1. orthorhombic LiAgNaTaTe4 [P222, orthorhombic]: PBEsol (remark: doubtful) electron effective mass m* 0.92 m0
2. DyAgCu4 [F-43m], -2% biaxial strain in the (111) plane: HSE06 (remark: doubtful: the cells may be in different spin or electronic states, so their differences needn't come from the stated change) average DOS within approximately ±0.2 eV of the Fermi level 0.620 states/eV per atom, spin polarization near the Fermi level -40.74 %, highest spin magnetic moment among all atomic sites 4.739 μ_B
3. 3R-molybdenum disulfide [R3m, rhombohedral], +4.5% shear strain between [1-100] and [0001]: r2SCAN+D3(BJ) mh* (harmonic average over directions) 0.706 m0, E_strain 2.341 meV/atom, shear stress 0.990 GPa [experiment: unstrained MoS2 (2H, P63/mmc): hole mass 0.8 m_e (in the basal plane, 20 K, ARPES)]
4. tetragonal Pb4CdS3Se2 [I4/mmm, tetragonal], -1.2% uniaxial strain along [001]: r2SCAN E_strain 1.391 meV/atom, uniaxial stress (+ tensile, − compressive) -1.351 GPa
5. tetragonal SrSnO3 [I4/mcm], +3% biaxial strain in the (001) plane, other dimensions held: PBEsol E_strain 22.33 meV/atom, mean in-plane normal stress in the tension-positive convention 8.689 GPa
6. Cs2CeI6 [P-3m1]: PBEsol elastic constant C13 5.20 GPa, elastic constant C33 17.40 GPa, elastic constant C44 1.71 GPa, VRH Poisson's ratio 0.337, longitudinal wave velocity of the polycrystalline aggregate 1.802 km/s, polycrystalline transverse sound velocity 0.894 km/s
7. Pb4GeS2Se3 [R-3m]: HSE06 calculated E_gap 0.68 eV
8. tetragonal Ga5N4P [I-4m2, tetragonal], +0.5% biaxial strain in the (001) plane: GFN1-xTB (tight binding) E_strain 0.281 meV/atom, mean in-plane normal stress in the tension-positive convention 0.682 GPa
9. Cu2Ni2Al5Si3 [Fmm2]: PET-OMat-S (machine-learned potential) cell volume per atom 14.7 Å³ per atom
10. Ga2AlN2P [P63mc], -4.5% uniaxial strain along [1-100], other dimensions held: HSE06 average DOS within approximately ±0.4 eV of the Fermi level 0.034 states/eV per atom
11. orthorhombic Ti3VC3 [Cmcm, orthorhombic]: PBEsol minimum optical phonon frequency ω_min at the Γ point (imaginary modes negative) 186.5 cm-1
12. Mg2La3Sn [Cmmm], +1.2% uniaxial strain along [010]: PBEsol average DOS within approximately ±0.2 eV of the Fermi level 0.962 states/eV per atom, E_strain 0.425 meV/atom, uniaxial stress (+ tensile, − compressive) 0.424 GPa
13. cubic TbCo4Au [F-43m, cubic]: PET-OMat-S (machine-learned potential) minimum optical phonon frequency ω_min at the Γ point (imaginary modes negative) 85.69 cm-1
14. rhombohedral SrBi2S4 [R-3m, rhombohedral], on the lattice of CaBi2S4: r2SCAN+D3(BJ) VRH shear modulus G 28.30 GPa, E_Hill 72.11 GPa, elastic constant C11 107.5 GPa, elastic constant C12 35.06 GPa, elastic constant C13 35.20 GPa
15. MgCd4STe4 [I-4m2]: vdW-DF-C09 calculated direct gap Eg,dir 0.956 eV
16. cubic Fe13Sn3 [Pm-3m, cubic]: PBEsol cell volume per atom 12.5 Å³ per atom
17. rhombohedral ordered VSe1.5Te0.5 [R3m, rhombohedral]: HSE06 average DOS within approximately ±0.2 eV of the Fermi level 0.132 states/eV per atom, spin polarization near the Fermi level 37.59 %, highest spin magnetic moment among all atomic sites 1.434 μ_B
18. monoclinic CdMnTe2 [Cm, monoclinic], +2% biaxial strain in the (001) plane: SevenNet-0 (machine-learned potential) E_strain 4.429 meV/atom, mean in-plane normal stress in the tension-positive convention 1.070 GPa
19. hexagonal W2MoSe6 [P-6m2, hexagonal], -1.5% biaxial strain in the (0001) plane: PET-MAD-S 1.6+D3(BJ) (machine-learned potential) E_strain 6.287 meV/atom, mean in-plane normal stress in the tension-positive convention -3.234 GPa
20. trigonal H8TiN2F6 [P-3m1, trigonal], at 1 GPa: LDA cell volume per atom 7.2 Å³ per atom [experiment: H8TiN2F6 (P-3m1) at ambient pressure: volume 8.39 Å³/atom (diffraction)]
21. TeO2 [C2/c], +4.5% shear strain between [100] and [010]: r2SCAN+rVV10 calculated direct gap Eg,dir 3.938 eV [experiment: unstrained TeO2 (alpha-TeO2 (paratellurite), P41212): smallest direct gap 3.79 eV (powder, diffuse reflectance spectroscopy)]
22. cubic Pb2CdSeO6 [Fm-3m, cubic]: PBEsol (remark: doubtful) mh* (harmonic average over directions) 1.648 m0
23. Mg6SnO8 [Fm-3m]: optB88-vdW (remark: doubtful: it includes the strain energy of another functional's geometry) formation energy from the elements -2.84 eV/atom
24. monoclinic TiTa2NbS8 [P2/m, monoclinic]: r2SCAN+D3(BJ) average DOS within approximately ±0.4 eV of the Fermi level 0.471 states/eV per atom, VRH shear modulus G 34.00 GPa, E_Hill 82.44 GPa, VRH Poisson's ratio 0.212
25. orthorhombic Ba2TiO3H [Immm, orthorhombic]: r2SCAN cell volume per atom 15.3 Å³ per atom
26. tetragonal Zr4NbC5 [I4/m, tetragonal]: r2SCAN formation energy from the elements -1.01 eV/atom
27. Y5Rh2O12 [C2/m], at 4 GPa: r2SCAN net magnetization 0.16 μB/atom
28. trigonal Eu2YAl6Ge6 [P-31m, trigonal]: PET-OMat-S (machine-learned potential) minimum optical phonon frequency ω_min at the Γ point (imaginary modes negative) 69.82 cm-1
29. monoclinic ordered Hf2.5Ti1.5Cr3 [Pm, monoclinic]: HSE06 (remark: doubtful: it includes the strain energy of another functional's geometry) formation energy from the elements 0.58 eV/atom
30. tetragonal Rb2ZnGeSe4 [I-42m, tetragonal]: r2SCAN cell volume per atom 28.5 Å³ per atom
31. K2MgBr2Cl2 [I4/mmm]: optB88-vdW calculated E_gap 4.27 eV
32. NiGeO3 [Cmcm]: r2SCAN formation energy from the elements -1.40 eV/atom